Calculations on Fe3YSi2 in P63/mmc with r²SCAN yield an Y local moment of -0.10 μ_B and a Si local moment of -0.05 μ_B.
With r²SCAN, we obtain for Zn2MgBa8 in C2/m a Zn local moment of -0.03 μ_B.
Calculations on Fe5Pt6Ga in Immm with r²SCAN yield a Ga local moment of -0.03 μ_B.
Calculations on FeHfMgSc in P4mm with r²SCAN yield a Sc local moment of -0.19 μ_B, a Mg local moment of 0.04 μ_B, a Hf local moment of -0.20 μ_B and a Fe local moment of 1.64 μ_B.
Calculations on PuK2Br2Cl4 in C2/m with r²SCAN+U yield a Pu local moment of 3.89 μ_B and a Br local moment of -0.03 μ_B.
With r²SCAN, we obtain for Zr6Rh7Al16 in Fm-3m a Zr local moment of 0.17 μ_B.
With r²SCAN, we obtain for RbAg4Cu3F12 in Im-3 an Ag local moment of 0.18 μ_B, a Cu local moment of 0.74 μ_B and a F local moment of 0.09 μ_B.
Calculations on Pu2HCl8 in P-1 with r²SCAN+U yield a Pu local moment of 4.33 μ_B.
Calculations on Ca2AgMnCl8 in P2/m with r²SCAN+U+rVV10 yield an Ag local moment of -0.32 μ_B and a Mn local moment of 4.39 μ_B.
With r²SCAN, we obtain for CmPtP in P-6m2 a μCm of 6.88 μ_B and a P local moment of -0.04 μ_B.
With r²SCAN, we obtain for YAg2Cs3F9 in P-3m1 an Ag local moment of 0.31 μ_B.
With r²SCAN+U, we obtain for AgMnCrCl6 in P-31c a Mn local moment of 4.49 μ_B and a Cr local moment of 2.78 μ_B.
Calculations on U3PaCs2O12 in R-3m with r²SCAN yield a U local moment of 0.30 μ_B.
Calculations on Ga2Ba5Ge in I4/mcm with r²SCAN yield a Ga local moment of 0.04 μ_B.
With r²SCAN, we obtain for RuCr4V5 in P4/mmm a Ru local moment of 0.30 μ_B.
Calculations on GdTlP2Se6 in P21 with r²SCAN+rVV10 yield a Gd local moment of 7.02 μ_B.
With r²SCAN, we obtain for Bi2NiSc6 in P-62m a Ni local moment of 0.29 μ_B and a Bi local moment of -0.03 μ_B.
With r²SCAN, we obtain for In3Sc5Sr in P63/mcm an In local moment of -0.04 μ_B.
Calculations on WTl2F6 in P21/c with r²SCAN+U yield a W local moment of 0.93 μ_B.
Calculations on Tl4CeY3Se8 in R-3m with r²SCAN+rVV10 yield a Ce local moment of 1.01 μ_B.
With r²SCAN+U, we obtain for CaCr2O10P2 in Fddd a Cr local moment of 1.87 μ_B.
Calculations on HfSc4Y in Amm2 with r²SCAN yield an Y local moment of 0.26 μ_B and a Hf local moment of 0.06 μ_B.
Calculations on Ac3CmZr4O14 in R-3m with r²SCAN yield a μCm of 6.31 μ_B.
Measurements on CrGeTe3 (R-3) find an ordered moment of 3 μB (layered van der Waals crystal, ferromagnetic, single crystal, for Cr, 10 K, magnetization). Calculations on chromium germanium telluride in R-3 with r²SCAN+rVV10 yield a Cr local moment of 3.20 μ_B, a Ge local moment of 0.03 μ_B and a Te local moment of -0.09 μ_B.
With r²SCAN+rVV10, we obtain for LiInPaCl6 in P-31c a Pa local moment of 0.93 μ_B.
With r²SCAN, we obtain for Ga2Pt4NiSc in P4/mmm a Ni local moment of 0.34 μ_B.
Calculations on nickel hexafluorosilicate in R-3 with r²SCAN+U yield a Ni local moment of 1.78 μ_B.
Calculations on UAgBr6 in P-31m with r²SCAN+rVV10 yield a U local moment of 1.21 μ_B and a Br local moment of -0.05 μ_B.
Calculations on GaTi2HfC in P4/mmm with r²SCAN yield a Hf local moment of 0.05 μ_B, a Ti local moment of 0.24 μ_B, a Ga local moment of -0.03 μ_B and a C local moment of -0.03 μ_B.
With r²SCAN+U, we obtain for PuNpSr2O6 in P21/c a Np local moment of 2.61 μ_B and a Pu local moment of 3.59 μ_B.
Calculations on MoSi2O6 in C2/c with r²SCAN+U yield a Mo local moment of 1.09 μ_B.
Calculations on Ba4RhO6 in I4/mmm with r²SCAN yield a Rh local moment of 0.54 μ_B.